F6GeK2 (P-3m1, trigonal), uniaxial strain ∥ [0001]: -1% by MACE-MPA-0+D3(BJ) (machine-learned potential) -> volume 14.3 Å³/atom [lab value: unstrained F6GeK2 (P-3m1): volume = 14.13 Å³/atom (diffraction)]
Ru (Fm-3m) by r2SCAN+rVV10 -> density of states within about 0.2 eV of the Fermi level 1.028 states/eV per atom, energy relative to the hcp structure 134.3 meV/atom
GeSi3 (P3m1), -1.6% uniaxial strain along [0001] by MACE-MPA-0 (machine-learned potential) -> volume 21.0 Å³/atom
MgO6Ta2 (P4_2/mnm, tetragonal), uniaxial strain ∥ [001]: -0.8% by PBE -> hole mass (harmonic mean over directions) 1.925 m_e
B2 MnNi (Pm-3m, cubic), at 4 GPa by PBEsol -> lattice constant a 2.849 Å, density 8.161 g/cm³, mean distance to the nearest neighbour 2.467 Å, shortest distance from Mn to its first shell of neighbours 2.467 Å, longest distance from Mn to its first shell of neighbours 2.467 Å, change in volume -2.068 % [lab value: MnNi (β, cubic, Pm-3m) at ambient pressure: a = 2.97 Å (powder, precipitate isolated from aged Fe-Ni-Mn martensite, X-ray diffraction)]
BaMo6S8 Chevrel phase, -1.6% biaxial strain parallel to (0001) by PBEsol -> strain normal to the (0001) plane 0.638 %
CrO2Rb (R-3m, rhombohedral), at 10 GPa by PBEsol -> lattice constant a 3.006 Å, lattice constant c 20.19 Å, density 5.345 g/cm³, mean distance to the nearest neighbour 2.087 Å, mean distance from the Rb site to its 2 nearest neighbours 2.415 Å
HfO6SnSr2 (C2/m, monoclinic), at 4.5 GPa by PBE -> lattice constant a 9.936 Å, lattice constant b 5.748 Å, lattice constant c 5.782 Å, density 7.025 g/cm³, mean distance to the nearest neighbour 2.151 Å, shortest distance from Sn to its first shell of neighbours 2.067 Å
CoNiO6Y2 (P4mm, tetragonal), fixed Bi2CoNiO6 cell by PBEsol -> mean distance to the nearest neighbour 1.966 Å, mean distance from the Y site to its first shell of neighbours 2.421 Å
mitrofanovite Pt3Te4 (R-3m, rhombohedral), (0001) in-plane biaxial strain of +1.6%, no out-of-plane cell relaxation by PBE+D3(BJ) -> mean distance to the nearest neighbour 2.669 Å, shortest distance from Te to its first shell of neighbours 2.636 Å, longest distance from Te to its first shell of neighbours 2.713 Å
Ga2In3N6Sb (P3m1, trigonal) by PET-OMAD-S (machine-learned potential) -> volume 14.5 Å³/atom
MoP (P-6m2, hexagonal), at 2.5 GPa by PBEsol -> volume 14.0 Å³/atom [lab value: MoP (P-6m2) at ambient pressure: volume = 14.35 Å³/atom (diffraction)]
CoHfLa2O6 (Fm-3m, cubic), fixed La2CoTiO6 cell by HSE06 -> theoretical band gap 0.00 eV
Cs2F6Hf (P-3m1, trigonal) by PBE -> theoretical band gap 7.86 eV
Ca2O6TiZr (P4mm, tetragonal) by PBEsol (remark: doubtful) -> hole mass (harmonic mean over directions) 1.488 m_e
GaAl4P5 (Cm), -1% biaxial strain in the (001) plane by PBE+D3(BJ) -> theoretical smallest direct gap 2.146 eV